First-principles data

Task: estimate the GGA-PBE result for PtNi<sub>2</sub>RuAl<sub>2</sub> in P4mm, no. 99.
Answer: V/N 13.0 Å³ per atom

Task: estimate the GGA-PBEsol result for La<sub>2</sub>GaAlO<sub>6</sub> in P4/mmm, no. 123 (under an applied pressure of 7.5 GPa).
Answer: V/N 10.8 Å³ per atom

Task: estimate the rev-vdW-DF2 result for Sn<sub>2</sub>BiSb<sub>3</sub>Te<sub>8</sub> in Cm, no. 8 (-1.5% (100) biaxial strain).
Answer: V/N 32.6 Å³ per atom

Q: What does PBEsol+D3 give for ordered Mg<sub>0.5</sub>Zn<sub>0.5</sub>O in R-3m, no. 166 (+3% uniaxial deformation along [11-20])?
A: The V/N is 9.6 Å³ per atom.

Q: What does MACE-MPA-0+D3(BJ) (machine-learned potential) give for Sc<sub>5</sub>InN<sub>6</sub> in C2/m, no. 12 (+0.8% (001) biaxial strain)?
A: The V/N is 11.5 Å³ per atom.

Q: What does RPBE give for PbMgSe<sub>2</sub> in P3m1, no. 156?
A: The V/N is 35.1 Å³ per atom.

Task: estimate the GGA-PBE result for InPS<sub>2</sub> in P-6m2, no. 187.
Answer: V/N 21.4 Å³ per atom

Task: estimate the GGA-PBE result for h-TiAl<sub>2</sub> (+1% uniaxial deformation along [010]).
Answer: V/N 16.1 Å³ per atom
Experiment gives unstrained TiAl2 (Cmmm) a volume of 16.09 Å³/atom (diffraction).

Q: What does GGA-PBE give for TaS in Pnma, no. 62?
A: The V/N is 15.9 Å³ per atom.

Task: estimate the PET-OMat-S (machine-learned potential) result for Be4TeO7 in F-43m (at 3 GPa).
Answer: V/N 9.2 Å³ per atom
Measurements on Be4TeO7 (F-43m) at ambient pressure find a volume of 9.06 Å³/atom (diffraction).

Task: estimate the GGA-PBE result for GeZn<sub>2</sub>O<sub>4</sub> in I-42m, no. 121.
Answer: V/N 13.7 Å³ per atom
In the lab, GeZn2O4 (R-3) shows a volume of 13.41 Å³/atom (diffraction).

Task: estimate the PET-MAD-S 1.6 (machine-learned potential) result for PbCdSe<sub>2</sub> in P3m1, no. 156.
Answer: V/N 33.7 Å³ per atom

Q: What does r²SCAN give for Th2Cu in I4/mcm?
A: The V/N is 25.5 Å³ per atom.
Experiment gives Th2Cu (I4/mcm) a volume of 26.00 Å³/atom (diffraction).

Task: estimate the r2SCAN+D3(BJ) result for CuI in P3m1, no. 156 (-1% (0001) biaxial strain).
Answer: V/N 25.7 Å³ per atom
Experiment gives unstrained CuI (F-43m) a volume of 27.74 Å³/atom (diffraction).

Q: What does PET-MAD-S 1.6 (machine-learned potential) give for rock-salt SnTe (+1.6% uniaxial deformation along [110])?
A: The V/N is 32.8 Å³ per atom.
In the lab, unstrained SnTe (Fm-3m) shows a volume of 31.45 Å³/atom (diffraction).

Task: estimate the MACE-MPA-0 (machine-learned potential) result for MgCd<sub>2</sub>CoO<sub>4</sub> in Cm, no. 8 (-1.5% uniaxial deformation along [001]).
Answer: V/N 14.5 Å³ per atom